formula & symmetry & system & functional & remark & result & measured \\
\hline
Ge2IrNi & Pmn2_1 & +2% biaxial strain in the (001) plane & PET-OMat-S (machine-learned potential) & - & energy relative to the unstrained cell 8.220 meV/atom; mean in-plane stress, positive in tension 4.164 GPa & - \\
L12 FePd3 & - & +1.2% biaxial strain in the (001) plane & WC & - & net moment 1.08 μB/atom & unstrained FePd3 (Cu3Au type, Pm-3m): saturation moment per atom = 1.1 μB (atomically ordered, low temperature) \\
Mg2HgS2Se & Cm & - & LDA & without LO-TO splitting & top optical phonon 360 cm-1 & - \\
Cu2PbSnTe4 & I-4 & +0.8% biaxial strain in the (100) plane & GGA-PBEsol & - & lattice constant c 12.64 Å; density 6.262 g/cm³; mean distance to the nearest neighbour 2.655 Å; shortest distance from Sn to its first shell of neighbours 2.868 Å; longest distance from Sn to its first shell of neighbours 2.878 Å; strain normal to the (100) plane -1.327 % & - \\
Co4Fe5Mn & P4/mmm & - & MACE-MPA-0 (machine-learned potential) & - & elastic constant C44 140.7 GPa; Poisson's ratio (Hill average) 0.271; longitudinal speed of sound in a polycrystal 6.148 km/s; transverse speed of sound in a polycrystal 3.444 km/s; elastic Debye temperature 504.0 K & - \\
S2W & P6_3/mmc & -2% biaxial strain in the (0001) plane & HSE & - & computed smallest direct gap 2.752 eV & unstrained S2W (P63/mmc): smallest direct gap = 1.98 eV (300 K, A exciton transition energy, exciton binding not added) \\
MnFe3Ni4 & I4/mmm & - & GGA-PBE & - & lattice constant a 5.084 Å; lattice constant c 7.109 Å; density 8.265 g/cm³; mean distance to the nearest neighbour 2.528 Å & - \\
Al2BiO6Ti & R3 & - & GGA-PBE & - & volume 10.6 Å³/atom & - \\
HfSe8TiZr2 & P2/m & +0.5% biaxial strain in the (100) plane & GFN1-xTB (tight binding) & - & density of states within about 0.4 eV of the Fermi level 0.773 states/eV per atom & - \\
TiTaNbC3 & P-3m1 & P-3m1 order with 33% unlike pairs & rev-vdW-DF2 & - & volume 10.9 Å³/atom & - \\
PdNi2 & Immm & -1% biaxial strain in the (010) plane & GGA-PBEsol & - & net moment 0.55 μB/atom & - \\
BiMg2 & P6/mmm & - & GGA-PBEsol & doubtful & density of states within about 0.2 eV of the Fermi level 0.516 states/eV per atom & - \\
Zr6NiTe2 & P-62m & - & rSCAN & - & computed band gap 0.00 eV & - \\
AgMo & Pmma & - & GGA-PBE & - & energy of formation 0.50 eV/atom & - \\
ZrOSe & F-43m & - & SCAN & - & computed smallest direct gap 1.667 eV & - \\
O5Ta2 & Pmm2 & +1.5% shear strain between [100] and [001] & SevenNet-0 (machine-learned potential) & doubtful & energy relative to the unstrained cell 0.449 meV/atom; shear stress 1.021 GPa & - \\
Al3GaInP5 & Imm2 & +2.4% biaxial strain in the (010) plane, other dimensions held & GGA-PBEsol & - & mean electron mass 0.37 m_e & - \\
CaIrO6ScSr & F-43m & - & GGA-PBEsol & - & energy of formation -2.44 eV/atom & - \\
Fe5MnSe6 & P-3m1 & +2.4% biaxial strain in the (0001) plane & GGA-PBE & - & density of states within about 0.4 eV of the Fermi level 1.022 states/eV per atom; spin polarisation near the Fermi level -18.89 %; largest spin moment on one atom 3.183 μB & - \\
HfPbS2Sb2 & P4mm & - & LAK & doubtful: it includes the strain energy of another functional's geometry & energy of formation -0.56 eV/atom & - \\
AlO6Sr2Ta & C2/m & +3% uniaxial strain along [010] & GGA-PBEsol & - & energy relative to the unstrained cell 8.792 meV/atom; uniaxial stress, positive in tension 8.068 GPa & - \\
Bi2FeAlO6 & R3 & +2% biaxial strain in the (0001) plane & PBE+U & not the ground state & net moment 0.50 μB/atom & - \\
O4SiSn & Pmn2_1 & -0.75% biaxial strain in the (100) plane & GGA-PBEsol & - & static permittivity 12.9 & - \\
AsFe3O7 & R3m & - & CHGNet 0.3.0 (machine-learned potential) & - & bulk modulus 90 GPa & - \\
GeLa2O7Si & Cm & - & HSEsol & - & computed band gap 5.93 eV & - \\
NbP & P-6m2 & - & PET-OMAD-S (machine-learned potential) & without LO-TO splitting & top optical phonon 364 cm-1 & NbP (non-centrosymmetric body-centred tetragonal (NbAs type), I41md): highest zone-centre phonon = 389.2 cm⁻¹ (single crystal, 300 K, polarized micro-Raman) \\
Cl9In5 & R-3c & at 1.5 GPa & vdW-DF2 & - & mean electron mass 0.67 m_e & - \\
Ag2Bi & P6/mmm & - & GGA-PBE & - & volume 22.8 Å³/atom & - \\
gamma-Si3N4 & Fd-3m & +1.6% biaxial strain in the (001) plane & GFN1-xTB (tight binding) & - & volume 9.2 Å³/atom & unstrained Si3N4 (P63/m): volume = 10.39 Å³/atom (150 K, diffraction) \\
GaN & - & +2% uniaxial strain along [0001] & HSE06@PBE & - & computed smallest direct gap 3.005 eV & unstrained GaN (P63mc): band gap = 3.34 eV \\
Rb2Te & P6_3/mmc & at 3 GPa & LDA & - & volume 33.6 Å³/atom & - \\
O4Rb4Sn & P-1 & +3% uniaxial strain along [100] & MACE-MPA-0 (machine-learned potential) & - & energy relative to the unstrained cell 0.826 meV/atom; uniaxial stress, positive in tension -0.137 GPa & - \\